DFT results

According to PET-OMAD-S+D3(BJ) (machine-learned potential), As2SeTe2 in #12 has an atomic volume of 24.1 Å3/atom. At the DFT-HSE06 level, MgSbTa in #129 shows an atomic volume of 21.1 Å3/atom. At the DFT-PBEsol level, AuGa6La in #123 (at 20 GPa) shows an atomic volume of 16.4 Å3/atom. According to DFT-HSE06, Mn2PtGe in P4/mmm (-3.6% uniaxial strain along [100]) has an atomic volume of 15.5 Å3/atom. At the DFT-r2SCAN level, CPSc2 in #166 shows an atomic volume of 15.6 Å3/atom. At the DFT-r2SCAN level, Co2Ta3V in #42 shows an atomic volume of 14.6 Å3/atom. At the SCAN level, PdPt in #59 shows an atomic volume of 14.7 Å3/atom. According to DFT-PBEsol, GaHfTiZn in #119 has an atomic volume of 16.2 Å3/atom. According to DFT-HSE06, AuPt2Zn3 in #123 (at 3 GPa) has an atomic volume of 14.6 Å3/atom. According to TM, AcRb2S4Y in #10 has an atomic volume of 29.6 Å3/atom. According to DFT-PBEsol, Al6CoSi2 in #189 has an atomic volume of 15.1 Å3/atom. At the PET-OMat-S (machine-learned potential) level, Mo2CuRuNi2Ga2 in C222 shows an atomic volume of 13.5 Å3/atom. Measurements on AlAs (F-43m) at ambient pressure find a volume of 22.67 Å³/atom (diffraction). According to HSE03, wurtzite AlAs in P63mc (at 4 GPa) has an atomic volume of 21.8 Å3/atom. According to HISS, Al5As3Sb2 in R3m has an atomic volume of 25.1 Å3/atom. Measurements on ZrC (Fm-3m) find a volume of 12.98 Å³/atom (298 K, diffraction). At the AM05 level, rock-salt zirconium(IV) carbide in #225 shows an atomic volume of 12.7 Å3/atom. At the Stillinger-Weber (force field) level, CdHgSe3Zn in #9 (uniaxial strain ε = -2% along [010]) shows an atomic volume of 25.9 Å3/atom. At the DFT-PBEsol level, ordered Cs3Au2Br0.5Cl0.5 in #139 shows an atomic volume of 36.2 Å3/atom. As measured, unstrained V2O5 (Pmmn) has a volume of 12.65 Å³/atom (diffraction). At the HSE06+D3(BJ) level, beta-divanadium pentoxide ((001) in-plane biaxial strain of +1.2%) shows an atomic volume of 11.2 Å3/atom. In experiments on unstrained Si3N4 (P63/m), the volume is 10.39 Å³/atom (150 K, diffraction). According to sX-LDA, cubic trisilicon tetranitride ((111) in-plane biaxial strain of +3%) has an atomic volume of 8.4 Å3/atom. Experimentally, BaS3 (P21212) has a volume of 24.16 Å³/atom (diffraction). According to DFT-HSE06, BaS3 (barium trisulfide) in #113 has an atomic volume of 25.1 Å3/atom. Experimentally, PtSb2 (Pa-3) has a volume of 22.28 Å³/atom (diffraction). At the DFT-HSE06 level, PtSb2 (platinum diantimonide) in #225 shows an atomic volume of 23.7 Å3/atom. At the SevenNet-0 (machine-learned potential) level, C6K2RuTi in #225 shows an atomic volume of 14.0 Å3/atom. As measured, MoB (I41/amd) has a volume of 10.23 Å³/atom (diffraction). According to HISS, β-molybdenum monoboride in #63 has an atomic volume of 10.0 Å3/atom. At the DFT-PBEsol level, HfLu2MgO6 in #148 shows an atomic volume of 12.5 Å3/atom.